Calculated properties

[HSE06+D3(BJ)] 3R-MoSe2 (R3m), -2.4% uniaxial strain along [0001], other dimensions held: calculated minimum direct band gap = 1.904 eV; vs experiment: unstrained MoSe2 (P63/mmc): smallest direct gap = 1.55 eV (single crystal, 300 K, A exciton transition energy, exciton binding not added, piezoreflectance)
[HISS] monoclinic Se6 Sn2 Ti1 (No. 12), lattice parameters set to HfSn2Se6 values: calculated minimum direct band gap = 1.153 eV
[LC-ωPBE] monoclinic Cd3 S2 Te4 Zn3 (No. 8), biaxially strained by +1% in the (001) plane: calculated minimum direct band gap = 5.919 eV
[DFT-HSE06] tetragonal Al1 B1 In2 N4 (No. 82), uniaxial strain ∥ [110]: +2%: calculated minimum direct band gap = 2.513 eV
[DFT-HSE06] rhombohedral As1 Li1 Se2 (No. 160): calculated minimum direct band gap = 1.722 eV; vs experiment: As1 Li1 Se2 (Cc): band gap = 1.11 eV (powder)
[DFT-HSE06] tetragonal As1 Be2 P1 Sr1 (No. 107): calculated minimum direct band gap = 1.395 eV, harmonic average of the effective mass of holes over crystal directions = 0.239 m_0
[GW (G0W0 from r2SCAN)] monoclinic Cd8 S6 Se1 Te1 (No. 6): calculated minimum direct band gap = 1.929 eV
[DFT-HSE06] SrPbHf2O6 (Imm2), +2% uniaxial strain along [001]: calculated minimum direct band gap = 4.796 eV
[DFT-HSE06] orthorhombic Ag1 Ga1 S1 Se1 (No. 24), lattice parameters set to AgInSSe values: calculated minimum direct band gap = 1.477 eV; vs experiment: Ag1 Ga1 S1 Se1 (alloy, I-42d): band gap = 2.33 eV (nanostructure, UV-vis absorption edge extrapolation)
[BEEF-vdW] trigonal Cd3 S1 Te3 Zn1 (No. 156): calculated minimum direct band gap = 0.257 eV
[DFT-HSE06] tetragonal Au1 Cl4 Cs5 (No. 139), lattice parameters set to Cs5AuBr4 values: calculated minimum direct band gap = 3.280 eV
[r2SCAN+rVV10] rhombohedral Bi1 Se3 Sn1 (No. 148): calculated minimum direct band gap = 0.255 eV
[SCAN+rVV10] tetragonal Ba2 F2 Ge1 Te2 (No. 115): calculated minimum direct band gap = 1.190 eV
[HSE06+D3] 1T-HfSe2 (P-3m1), +1.6% uniaxial strain along [1-100], other dimensions held: calculated minimum direct band gap = 2.147 eV, strain energy per atom = 2.679 meV per atom, uniaxial stress (+ tensile, − compressive) = 1.884 GPa; vs experiment: unstrained HfSe2 (1T, P-3m1): smallest direct gap = 2.02 eV (reflectivity)
[SOGGA] tetragonal Cd4 O5 Sr1 (No. 87): calculated minimum direct band gap = 0.642 eV
[GW (G0W0 from PBE)] cubic perovskite CsHgF3, biaxially strained by -2.4% in the (111) plane: calculated minimum direct band gap = 4.810 eV